Calculated properties

We ran HSEsol on Ga at the Zn position (site 2 of 2) in 4H-zinc sulphide (under +1.6% of biaxial strain in the (0001) plane, 1 in 16) (remark: doubtful: differences from other cells or methods may come from unequal k-meshes, smearings or other settings) and found that its theoretical widest gap in the density of states around EF is 2.280 eV. As measured, undoped ZnS (4H, P63mc) has a band gap of 3.85 eV. We ran PBE0 on ScGaAl2N4 (P3m1, no. 156) and found that its theoretical widest gap in the density of states around EF is 4.994 eV and its theoretical ε(lowest unoccupied) − ε(highest occupied) is 4.994 eV. When Si substituting for In in Cu2InGaO4 (P-3m1) (1 in 4) is calculated with DFT (PBE), the theoretical widest gap in the density of states around EF is 0.286 eV and the theoretical ε(lowest unoccupied) − ε(highest occupied) is 0.000 eV. We ran HSE06@PBE on N substituting for O (site 3 of 4) in Y2TaNbO8 (P2) (6.25% N) and found that its theoretical widest gap in the density of states around EF is 2.697 eV, its theoretical ε(lowest unoccupied) − ε(highest occupied) is 2.017 eV, its net magnetic moment of the simulation cell (spin only) is 1 Bohr magnetons and its maximum local spin moment is 0.251 Bohr magnetons. When a two-dimensional structure of Sn2GeS2Se4 is calculated with DFT (PBEsol), the theoretical widest gap in the density of states around EF is 0.349 eV and the theoretical ε(lowest unoccupied) − ε(highest occupied) is 0.349 eV. When Al2InGa9N12 (Cm, no. 8) is calculated with HSE06@PBE, the theoretical widest gap in the density of states around EF is 3.261 eV and the theoretical ε(lowest unoccupied) − ε(highest occupied) is 3.261 eV. When Al at the Mg position in ordered Mg0.5Zn0.5O (Pmn21, no. 31) (under +2% of biaxial strain in the (001) plane ({0001} on the underlying hexagonal axes), 12.5% Al) is calculated with PBE+D4, the theoretical widest gap in the density of states around EF is 1.722 eV and the theoretical ε(lowest unoccupied) − ε(highest occupied) is 0.000 eV. As measured, Mg0.5Zn0.5O (alloy) has a band gap of 4.5 eV (film). When Te substituting for S in In2SeS (R3m) (1 in 7) is calculated with HSE06@PBE, the theoretical widest gap in the density of states around EF is 1.068 eV and the theoretical ε(lowest unoccupied) − ε(highest occupied) is 1.068 eV. We ran PBE0 on a neutral H interstitial defect in yttrium niobate (P2/c, no. 13) (24-atom cell) and found that its theoretical widest gap in the density of states around EF is 3.764 eV, its theoretical ε(lowest unoccupied) − ε(highest occupied) is 1.746 eV, its net magnetic moment of the simulation cell (spin only) is 1 Bohr magnetons and its maximum local spin moment is 0.371 Bohr magnetons. Experimentally, undoped YNbO4 (C2/c) has a band gap of 4.4 eV (transmittance). We ran r2SCAN+rVV10 on BiSb5Se3Te6 (P1, no. 1) and found that its theoretical widest gap in the density of states around EF is 0.244 eV and its theoretical ε(lowest unoccupied) − ε(highest occupied) is 0.244 eV. We ran hybrid DFT (HSE06) on lithium orthothioborate (Pnma, no. 62) and found that its theoretical widest gap in the density of states around EF is 4.134 eV and its theoretical ε(lowest unoccupied) − ε(highest occupied) is 4.134 eV. We ran DFT (PBE) on a neutral H interstitial defect in β-silicon nitride (28-atom cell) (remark: doubtful) and found that its theoretical widest gap in the density of states around EF is 2.622 eV and its theoretical ε(lowest unoccupied) − ε(highest occupied) is 0.382 eV. In experiments on undoped Si3N4 (amorphous), the band gap is 5.0 eV (298 K).